GaBAs2 (P-4m2, no. 115) was studied in PBEsol, where its volume equals 17.8 Å³ per atom.
Within LDA, YScIn2N4 (R-3m, no. 166) is found to have a volume of 12.3 Å³ per atom.
Within LDA, NaCl is found to have a calculated band gap of 5.04 eV. Experimentally, NaCl (Fm-3m) has a band gap of 8.5 eV (rock-salt, approximate).
Within LDA, YScAlN3 (P3m1) (remark: doubtful: it includes the strain energy of another functional's geometry) is found to have an energy of formation of -1.91 eV per atom.
Within optB88-vdW, K2NiF4-type Ba2SnO4 (+1.6% strain applied along the [001] axis) (remark: doubtful) is found to have a hole mass (harmonic mean over directions) of 1.355 m_e.
Within PET-MAD-S 1.6 (machine-learned potential), ScInAlN3 (P3m1) is found to have a lowest optical phonon at the zone centre (negative if imaginary) of 144.4 cm⁻¹, a mean lattice thermal conductivity at 300 K of 9.543 W/(m K), a lattice thermal conductivity across the c axis at 300 K of 9.424 W/(m K), a lattice thermal conductivity along the c axis at 300 K of 9.780 W/(m K) and a mean lattice thermal conductivity at 300 K with a single isotope of each element of 9.550 W/(m K).
Hf2TiC3 (Immm, no. 71) was studied in PET-OMAD-S (machine-learned potential) (remark: without LO-TO splitting), where its top optical phonon equals 660 cm⁻¹.
YLuV2O8 (I-4m2, no. 119) was studied in PBEsol, where its birefringence (extraordinary less ordinary index) equals 0.203.
LaIrSi3 (I4mm, no. 107) (-1% isotropic strain within the (001) plane) was studied in PET-OMat-S (machine-learned potential), where its energy relative to the unstrained cell equals 2.334 meV/atom and its mean in-plane stress, positive in tension equals -2.129 GPa.
NaCl-type CaS (-0.8% isotropic strain within the (111) plane) was studied in GW (G0W0@PBE), where its calculated smallest direct gap equals 4.944 eV. In the lab, unstrained CaS (NaCl type, Fm-3m) shows a smallest direct gap of 5.34 eV (single crystal, 2 K, direct gap at X point).
Within MACE-MPA-0 (machine-learned potential), TiSiC2 (P3m1, no. 156) is found to have a lowest optical phonon at the zone centre (negative if imaginary) of 188.5 cm⁻¹.
InN (pressurized to 3 GPa) was studied in GFN1-xTB (tight binding), where its volume equals 16.8 Å³ per atom. In experiments on InN (P63mc) at ambient pressure, the volume is 15.39 Å³/atom (diffraction).
Within r2SCAN, LiMgPdCd (F-43m, no. 216) is found to have an energy of formation of -0.46 eV per atom.
Within SevenNet-l3i5 (machine-learned potential), K2CaF4 (I4/mmm) is found to have a lowest optical phonon at the zone centre (negative if imaginary) of -28.62 cm⁻¹.
TaVC2 (P-6m2, no. 187) was studied in PBEsol, where its energy of formation equals -0.37 eV per atom.
Within LDA, rutile OsO2 (remark: without LO-TO splitting) is found to have a top optical phonon of 772 cm⁻¹. Experimentally, it has a highest zone-centre phonon of 727 cm⁻¹ (rutile, B2g, highest of Raman-active modes only, Raman scattering).